Simulation summary

Calculations on ScP (P6<sub>3</sub>/mmc) with revTPSS yield a formation energy of -1.5 eV atom⁻¹. In the lab, ScP (Fm-3m) shows a formation enthalpy of -343 kJ/mol (298 K, Knudsen effusion at 1767-2209 K).
Calculations on Co<sub>7</sub>Fe (P-6m2) with HSE06 (remark: doubtful: the cell isn't fully relaxed) yield a formation energy of -0.1 eV atom⁻¹.
With HSE06, we obtain for NbW4V5 (P4/mmm) a formation energy of -0.1 eV atom⁻¹.
With r2SCAN, we obtain for AlZn<sub>2</sub>Hf<sub>5</sub> (I4/mmm) a formation energy of -0.2 eV atom⁻¹.
With PET-OMat-S (machine-learned potential), we obtain for CrCsSe<sub>2</sub> (R-3m) a formation energy of -0.8 eV atom⁻¹.
With HSE06+D3(BJ), we obtain for Sn4S5Te3 (P3m1) (remark: doubtful: it includes the strain energy of another functional's geometry) a formation energy of -0.3 eV atom⁻¹.
With SCAN, we obtain for GaRe<sub>2</sub>Ta (P4/mmm) a formation energy of -0.1 eV atom⁻¹.
With r2SCAN, we obtain for BaCuGe2 (R-3m) a formation energy of -0.4 eV atom⁻¹.
With r2SCAN, we obtain for Zn<sub>2</sub>PbMg<sub>2</sub>Te<sub>5</sub> (I-4m2) a formation energy of -0.7 eV atom⁻¹.
Calculations on V3Re4 (R-3) with PET-OMAD-S (machine-learned potential) yield a formation energy of -0.3 eV atom⁻¹.
Calculations on SnLi<sub>2</sub>Te<sub>3</sub> (Cc) with HSE06 yield a formation energy of -0.7 eV atom⁻¹.
Calculations on AlSeF (C2/m) with RPA@r²SCAN yield a formation energy of -2.1 eV atom⁻¹.
With BEEF-vdW, we obtain for chalcopyrite SnMgSb<sub>2</sub> a formation energy of -0.1 eV atom⁻¹.
With RPA@r²SCAN, we obtain for RhPb2 (Fm-3m) a formation energy of -0.1 eV atom⁻¹.
With BEEF-vdW, we obtain for Sn<sub>3</sub>Ti<sub>3</sub>Ta<sub>2</sub>Zr (Amm2) a formation energy of -0.1 eV atom⁻¹.
Calculations on Ni4CuAl3 (P4/mmm) with MS-B86bl (remark: doubtful: it includes the strain energy of another functional's geometry) yield a formation energy of -0.5 eV atom⁻¹.
With MACE-MPA-0 (machine-learned potential), we obtain for ScGeNO<sub>2</sub> (I2<sub>1</sub>2<sub>1</sub>2<sub>1</sub>) a formation energy of -1.8 eV atom⁻¹.
Calculations on Ge3SeSTe (C2/c) with r2SCAN yield a formation energy of 0.0 eV atom⁻¹.
Calculations on CaB<sub>2</sub>Te<sub>4</sub> (I4/m) with r2SCAN yield a formation energy of -0.2 eV atom⁻¹.
With RPA@r²SCAN, we obtain for Cu<sub>3</sub>Nb (Fm-3m) a formation energy of 0.1 eV atom⁻¹.
With PBEsol, we obtain for NiFe<sub>2</sub>Rh<sub>6</sub>Ti<sub>3</sub> (C2/m) a formation energy of -0.5 eV atom⁻¹.
Calculations on Ta3Ru3GeSi2 (P-62m) with HSE06 (remark: doubtful: it includes the strain energy of another functional's geometry) yield a formation energy of -0.7 eV atom⁻¹.
Calculations on ordered K<sub>0.25</sub>Na<sub>0.75</sub>I (Cmmm) with HSE06 yield a formation energy of -1.5 eV atom⁻¹.
With PET-OMat-S (machine-learned potential), we obtain for BiSbSTe<sub>2</sub> (Cm) (remark: doubtful: it relaxed to a cell whose proportions differ from the given one's by over 8%) a formation energy of 0.1 eV atom⁻¹.
With r²SCAN+SOC, we obtain for InZn<sub>2</sub>Sb<sub>2</sub> (Fmm2) a formation energy of 0.0 eV atom⁻¹.
Calculations on Al<sub>5</sub>CoRh<sub>2</sub>W<sub>2</sub> (P1) (P1 ordered phase) with optPBE-vdW (remark: doubtful: it includes the strain energy of another functional's geometry) yield a formation energy of -0.5 eV atom⁻¹.
With optB88-vdW, we obtain for Pd<sub>2</sub>P (Cmc2<sub>1</sub>) (remark: doubtful: it includes the strain energy of another functional's geometry) a formation energy of -0.4 eV atom⁻¹.
With r2SCAN, we obtain for TiRu<sub>4</sub>Nb<sub>3</sub> (I4/mmm) (remark: doubtful: it includes the strain energy of another functional's geometry) a formation energy of -0.4 eV atom⁻¹.
With PBEsol, we obtain for VPO<sub>5</sub> (P4/nmm) (P4/n symmetry prior to optimization) a formation energy of -2.3 eV atom⁻¹. Experiment gives VPO5 (phase not stated) a formation enthalpy of -1658.5 kJ/mol (298 K).
Calculations on Al<sub>4</sub>La<sub>2</sub>Si<sub>4</sub>ON (P4/mmm) with MS1 (remark: doubtful: it includes the strain energy of another functional's geometry) yield a formation energy of -0.5 eV atom⁻¹.
With r²SCAN+SOC, we obtain for PbSnIn<sub>2</sub>Au<sub>8</sub>Sb<sub>4</sub> (Cmmm) a formation energy of -0.1 eV atom⁻¹.
Calculations on Li3Au8 (C2/m) with SevenNet-0 (machine-learned potential) yield a formation energy of -0.4 eV atom⁻¹.